Computed values

When ordered InP<sub>0.5</sub>As<sub>0.25</sub>Sb<sub>0.25</sub> in P-4m2 (under biaxial strain of +1.5% in the (001) plane, other dimensions fixed) is calculated with PBE+D3(BJ), the wavenumber of the lowest-lying optical phonon at the Brillouin zone centre (negative if imaginary) is 54.33 cm-1.

When ordered Sc<sub>0.8</sub>In<sub>0.2</sub>N in R-3m is calculated with DFT (PBEsol), the wavenumber of the lowest-lying optical phonon at the Brillouin zone centre (negative if imaginary) is 100.4 cm-1.

We ran DFT (PBEsol) on cubic double perovskite BYNO (biaxial ε<sub>∥</sub> = -1%, (111) plane) (remark: doubtful: the result may have an error that comes from the set-up or the analysis) and found that its hole conductivity effective mass (directional harmonic mean) is 1.418 mₑ.

When a sheet of WPI is calculated with DFT (PBE) (remark: doubtful), the work function Φ is 4.86 eV.

When scandium phosphate in I-4 (biaxial ε<sub>∥</sub> = +2.4%, (001) plane) is calculated with DFT (PBE), the cell volume per atom is 22.2 Å³/atom. Experiment gives unstrained ScPO4 (I41/amd) a volume of 10.43 Å³/atom (diffraction).

We ran DFT (PBE) on ordered Sn<sub>0.5</sub>Si<sub>0.5</sub>C in P3m1 (in the PbSiC<sub>2</sub> lattice) and found that its average electron effective mass is 0.33 mₑ.

We ran rVV10 on NbWS2Se2 in P-6m2 (at 1.5 GPa) and found that its computed energy band gap is 0.00 eV.

We ran AM05+U on EuPbTi2O6 in I-42m (on the lattice of BaEuTi2O6) and found that its largest local spin magnetic moment μ<sub>spin</sub> is 6.716 μ_B.

We ran DFT (PBE) on Ba<sub>2</sub>CuS<sub>3</sub> in P-6 (in the Ba<sub>2</sub>CuSe<sub>3</sub> lattice) and found that its magnetic moment is 0.17 μB per atom.

When Li<sub>2</sub>InPb in Fm-3m (under biaxial strain of +3% in the (001) plane, other dimensions fixed) is calculated with PET-MAD-S 1.6 (machine-learned potential), the elastic strain energy is 8.121 meV per atom and the average of the two in-plane principal stresses (tension taken as positive) is 1.944 GPa.

We ran r2SCAN+SOC on YInF<sub>6</sub> in P4/mmm and found that its cell volume per atom is 19.2 Å³/atom.

When GeSi7 in C2/m (+0.75% biaxial strain in the (010) plane) is calculated with Tersoff (force field), the elastic strain energy is 1.408 meV per atom and the average of the two in-plane principal stresses (tension taken as positive) is 1.452 GPa.

When Fe3CoPtNi in P3m1 is calculated with EAM (force field), the cell volume per atom is 11.5 Å³/atom.

We ran WC on YSc<sub>2</sub>InN<sub>4</sub> in I-4m2 and found that its average electron effective mass is 0.28 mₑ.

We ran PBE+D3(BJ) on Hg2AsBr in P3m1 (remark: doubtful: it includes the strain energy of another functional's geometry) and found that its heat of formation is -0.14 eV per atom.

We ran PET-OMAD-S (machine-learned potential) on PtCoNi2Si4 in Pm (+1.6% uniaxial strain along [010]) and found that its elastic strain energy is 0.740 meV per atom and its σ (uniaxial, tension positive) is 1.241 GPa.

We ran DFT (PBE) on MoHfCN in R3m (on the lattice of TiHfCN) and found that its computed energy band gap is 0.00 eV.

We ran HSE06@PBE on ordered In<sub>0.5</sub>Al<sub>0.25</sub>Ga<sub>0.25</sub>S<sub>0.25</sub>Se<sub>0.75</sub> in P3m1 (-0.8% strain applied along the [1-100] axis) and found that its computed energy band gap is 1.38 eV.

When gamma-Ge3N4 in Fd-3m is calculated with WC, the computed E<sub>g</sub>^dir is 2.106 eV.

When Ta6RhPt in P4/mmm (on the lattice of W6RhPt) is calculated with DFT (PBE), the near-Fermi-level density of states (DOS, window half-width ≈ 0.2 eV) is 0.953 states/eV per atom.

We ran DFT (PBEsol) on octalithium stannate in R-3 and found that its average electron effective mass is 0.61 mₑ.

We ran DFT-LDA on InSbSeTe<sub>2</sub> in R3m and found that its cell volume per atom is 28.6 Å³/atom.

When ZrSiO4 in P312 is calculated with revPBE (remark: doubtful: it includes the strain energy of another functional's geometry), the heat of formation is -2.94 eV per atom. In experiments on ZrSiO4 (phase not stated), the formation enthalpy is -2033.4 kJ/mol (298 K).

When ordered Ge<sub>0.5</sub>Si<sub>0.5</sub>SbCl in Pmm2 is calculated with PBE+D3(BJ), the heat of formation is 0.02 eV per atom.